Calculations on the La5RuSn2(0 1 0) surface (space group Pbam) (12.5 Å thick layer) with HSE12s yield a WF of 2.89 eV.
Calculations on the HfNbN2(0 1 0) surface (space group Pbcm) (10.5 Å thick layer) with HSE06 yield a WF of 3.44 eV.
Calculations on Bi6Se4S2Te3 (space group P-1) with r²SCAN-L (remark: doubtful: it includes the strain energy of another functional's geometry) yield a heat of formation of -0.34 eV per atom.
With EV93, we obtain for the CeRh2Ge2(1 0 0) surface (space group I4/mmm) (8.2 Å thick layer) a density of states within about 0.2 eV of the Fermi energy of 1.681 states/eV per atom, a spin polarization ratio near the Fermi energy of 59.78 % and a maximum local spin moment of 0.825 μB.
With vdW-DF-C09, we obtain for the CaAu2Zn5(1 0 0) surface (space group Immm) (9.5 Å thick layer) a density of states within about 0.2 eV of the Fermi energy of 0.460 states/eV per atom.
Experiment gives GaSe (P63/mmc) a volume of 24.13 Å³/atom (diffraction). Calculations on gamma′-gallium selenide with r²SCAN+D3(BJ) yield an average volume per atom of 24.6 Å³/atom.
Calculations on the Co4Pt3(1 0 1) surface (space group I4/mmm) (7.9 Å thick layer) with r²SCAN yield a γ_surf of 2.20 J m-2.
With HSEsol, we obtain for Mn2Pt6Ni (space group Fmmm) (remark: not the ground state) a calculated energy band gap of 0.00 eV.
With PBEsol, we obtain for Te substituting for Se (site 1 of 3) in Cr7Se8 (space group C2/m) (1 in 16) a length of lattice vector a of 11.65 angstrom, a lattice constant b of 7.408 angstrom, a unit cell dimension c of 8.357 angstrom, an average distance from the impurity site to the 6 nearest atoms of 2.756 angstrom and a relative variation of the volume per atom of 0.686 %.
Calculations on Pd2TeSeI4 (space group Pm) with PBEsol+DMFT yield a largest paramagnetic-state d-shell local moment at long times of 0.021 μB, a largest equal-time local magnetic moment of any d shell of 0.757 μB and a mass enhancement m*/m of 1.015.
With PBEsol, we obtain for neutral antisite cobalt on the zinc sublattice in Mg2CoZn3 (space group R-3m) (24-atom supercell) a density of states within about 0.4 eV of the Fermi energy of 0.529 states/eV per atom, a spin polarization ratio near the Fermi energy of -10.41 %, a total magnetic moment per cell of 2.328 μB and a maximum local spin moment of 1.159 μB.
Calculations on the TaV2W3(1 0 1) surface (space group P4/mmm) (11.8 Å thick layer) with r²SCAN+SOC (remark: doubtful: it includes the strain energy of another functional's geometry) yield a γ_surf of 3.30 J m-2.